{"compound": "C13H21NO3", "space_group": "#4", "method": "r²SCAN with spin–orbit coupling", "magnitude of the valence-band spin splitting [meV]": 0.00, "spin splitting of the conduction band [meV]": 0.00}
{"compound": "Zr2Sb", "space_group": "#189", "method": "DFT (r2SCAN)", "formation enthalpy [eV atom⁻¹]": -0.70}
{"compound": "PuHg2Cl8", "space_group": "#2", "method": "r²SCAN+rVV10", "local magnetic moment on Pu [μB]": 3.86}
{"compound": "RuAg2Sr2O6", "space_group": "#12", "method": "DFT (r2SCAN)", "Curie temp. [K]": 34, "mean-field ordering temperature [K]": 46, "ΘCW [K]": 46, "spin-wave bandwidth [meV]": 19}
{"compound": "PbTl2Br4", "space_group": "#55", "method": "r²SCAN+rVV10", "electron effective mass mn* (density of states) [m0]": 1.2, "effective density of states in the conduction band at room temperature [per cm³]": 3.1e+19, "energy offset of the second conduction band from the first [eV]": 0.00, "valence-band hole effective mass [m0]": 0.83, "hole DOS effective mass [m0]": 0.99, "Nv at room temperature [per cm³]": 2.5e+19}
{"compound": "wurtzite MgSe", "space_group": "P63mc", "method": "r²SCAN+rVV10", "modulus of rigidity (G) [GPa]": 16.8, "Young's modulus E [GPa]": 45.4, "Poisson's ratio": 0.35, "theoretical density [g cm⁻³]": 3.29, "hydrostatic bulk modulus [GPa]": 50.9, "elastic anisotropy (universal index)": 0.08, "measured": "MgSe (Fm-3m): bulk modulus = 62.8 GPa (powder, energy-dispersive X-ray diffraction under pressure); MgSe (rock salt, Fm-3m): density = 4.21 g/cm³"}
{"compound": "ZnC8O4F4·4H2O", "space_group": "#2", "method": "r²SCAN+rVV10", "⟨V_Bader⟩(Zn) [Å³]": 8.8, "⟨V_Bader⟩(H) [Å³]": 1.7, "⟨V_Bader⟩(C) [Å³]": 7.6, "⟨V_Bader⟩(O) [Å³]": 15.7, "⟨V_Bader⟩(F) [Å³]": 13.7}
{"compound": "C2H6ClNO4S2", "space_group": "#14", "method": "r²SCAN+rVV10", "occupation n_2p per N atom": 3.6, "mean energy of the filled nitrogen 2p states measured from the valence band edge [eV]": -4.18, "occupation n_3p per S atom": 1.5, "mean energy of the filled sulfur 3p states measured from the valence band edge [eV]": -6.38, "occupation n_3p per Cl atom": 4.8, "mean energy of the filled chlorine 3p states measured from the valence band edge [eV]": -2.44}
{"compound": "URa3Se7", "space_group": "#44", "method": "r²SCAN+rVV10", "E_hull [meV/atom]": 18, "E_coh [eV atom⁻¹]": 4.42, "theoretical density [g cm⁻³]": 6.82, "formation energy with SOC [eV atom⁻¹]": -1.699}
{"compound": "lanthanum borate", "space_group": "#2", "method": "DFT (r2SCAN)", "electron effective mass mn* (density of states) [m0]": 13, "effective density of states in the conduction band at room temperature [per cm³]": 1.2e+21, "energy offset of the second conduction band from the first [eV]": 0.00, "valence-band hole effective mass [m0]": 2.9, "hole DOS effective mass [m0]": 6.2, "Nv at room temperature [per cm³]": 3.8e+20}
{"compound": "Ga2ZnTe2S2", "space_group": "#5", "method": "r²SCAN+rVV10", "formation enthalpy [eV atom⁻¹]": -0.62}
{"compound": "MgPtAl", "space_group": "P-62m", "method": "DFT (r2SCAN)", "resistivity–mean free path product along the worst axis [×10⁻¹⁶ Ω m²]": 13.3}
{"compound": "CrBa2Cl6", "space_group": "#14", "method": "r²SCAN+U+rVV10", "E_hull [meV/atom]": 1, "theoretical density [g cm⁻³]": 3.60}
{"compound": "CrYTlBr6", "space_group": "#5", "method": "r²SCAN+U+rVV10", "electron effective mass mn* (density of states) [m0]": 8.4, "effective density of states in the conduction band at room temperature [per cm³]": 6.1e+20, "energy separation to the next conduction band of the same spin [eV]": 1.47, "absolute energy difference between the majority- and minority-spin conduction band edges [eV]": 1.42, "valence-band hole effective mass [m0]": 5.4, "hole DOS effective mass [m0]": 5.4}
{"compound": "CaPd3In5", "space_group": "Cmcm", "method": "DFT (r2SCAN)", "⟨V_Bader⟩(Ca) [Å³]": 18.0, "⟨V_Bader⟩(Pd) [Å³]": 26.0, "⟨V_Bader⟩(In) [Å³]": 22.3}
{"compound": "AlFrH2", "space_group": "#63", "method": "DFT (r2SCAN)", "E_hull [meV/atom]": 9, "theoretical density [g cm⁻³]": 4.19, "formation energy with SOC [eV atom⁻¹]": -0.227}
{"compound": "Ga3Sr", "space_group": "#194", "method": "DFT (r2SCAN)", "formation enthalpy [eV atom⁻¹]": -0.40}
{"compound": "Sr2Mn3H2P4O16", "space_group": "#14", "method": "r²SCAN+U", "size of the H NMR quadrupolar coupling CQ [MHz]": 0.134, "highest zero-field quadrupole resonance frequency of the H nuclei [MHz]": 0.105}
{"compound": "SrGeP2", "space_group": "#15", "method": "hybrid DFT (HSE06)", "calculated minimum direct energy gap [eV]": 1.64, "calculated SOC-corrected band gap [eV]": 1.59}
{"compound": "sanguite (potassium copper trichloride)", "method": "DFT (r2SCAN)", "formation enthalpy [eV atom⁻¹]": -1.37, "measured": "formation enthalpy = -667 kJ/mol (single crystal, 298.15 K)"}
{"compound": "Sn2Pt2Sr", "space_group": "#11", "method": "DFT (r2SCAN)", "elastic constant C44 [GPa]": 26.9, "elastic constant C55 [GPa]": 31.2, "elastic constant C66 [GPa]": 15.0, "elastic constant C15 [GPa]": 8.6, "elastic constant C25 [GPa]": -5.5, "elastic constant C35 [GPa]": 2.1}
{"compound": "AlRuCoMn", "space_group": "#216", "method": "DFT (r2SCAN)", "net spin moment [μ_B/atom]": 0.00}
{"compound": "Al2Au4MgSc", "space_group": "#166", "method": "DFT (r2SCAN)", "Sc 3d projected DOS at the Fermi level (states/eV per Sc atom)": 0.88, "Au 5d projected DOS at the Fermi level (states/eV per Au atom)": 0.087, "Al 3p projected DOS at the Fermi level (states/eV per Al atom)": 0.46}
{"compound": "ordered Sr0.2Ca0.8Au", "space_group": "#123", "method": "DFT (r2SCAN)", "Sr 4d projected DOS at the Fermi level (states/eV per Sr atom)": 0.86, "Ca 3d projected DOS at the Fermi level (states/eV per Ca atom)": 0.66, "Au 5d projected DOS at the Fermi level (states/eV per Au atom)": 0.049}